compound & space group & case & theory & remark & result & measured \\
\hline
polar orthorhombic (Pca21) ZrO2 with Sr on 3.12% of the cation sites and compensating vacancies on 1.56% of the O sites & - & (111) film at -3% biaxial strain, one quasi-random Zr31SrO63 cell & r2SCAN+rVV10 & not checked against measurements & a lattice parameter 5.215 Å; b-axis lattice constant 5.014 Å; c lattice parameter 5.054 Å & - \\
cubic LiAg$_{2}$Al intermetallic & Fm$\bar{3}$m, No. 225 & - & r2SCAN & - & unit-cell parameter a 6.286 Å & a = 6.316 Å (diffraction) \\
layered hexagonal (held flat) AlN with Cr on 4.17% of the cation sites & - & stress-free, one quasi-random Al46Cr2N48 cell & r2SCAN & not checked against measurements & a lattice parameter 3.303 Å; c lattice parameter 4.134 Å & - \\
Zn/Ti co-substituted wurtzite AlN with cation-site fractions of 8.33% Zn and 8.33% Ti & - & (0001) film at -3% biaxial strain, one quasi-random Al40Zn4Ti4N48 cell & r2SCAN+rVV10 & not checked against measurements & a lattice parameter 3.043 Å; c lattice parameter 5.087 Å & - \\
polar o-Hf$_{0.5}$Zr$_{0.5}$O$_{2}$ with 3.12% of the cations replaced by Mn and 1.56% of the O sites left vacant as compensation & - & stress-free, one quasi-random Zr16Hf15MnO63 cell & r2SCAN+rVV10 & not checked against measurements & a lattice parameter 5.245 Å; b-axis lattice constant 5.037 Å; c lattice parameter 5.077 Å & - \\
wurtzite AlN doped with 33.3% Gd on the cation sites & - & (0001) film at +1% biaxial strain, one quasi-random Al32Gd16N48 cell & LDA & not checked against measurements & a lattice parameter 3.360 Å; c lattice parameter 5.121 Å & - \\
GaN in the flat-layer P6_3/mmc-type hexagonal structure (planarity imposed), with Mg on 25% and Si on 25% of cation sites & - & stress-free, one quasi-random Ga24Mg12Si12N48 cell & r2SCAN+rVV10 & not checked against measurements & a lattice parameter 3.311 Å; c lattice parameter 4.451 Å & - \\
wurtzite Al$_{0.75}$Sc$_{0.25}$N doped with 8.33% Ga on the cation sites & - & stress-free, one quasi-random Al32Sc12Ga4N48 cell & HSE06 & not checked against measurements & a lattice parameter 3.225 Å; c lattice parameter 5.025 Å & - \\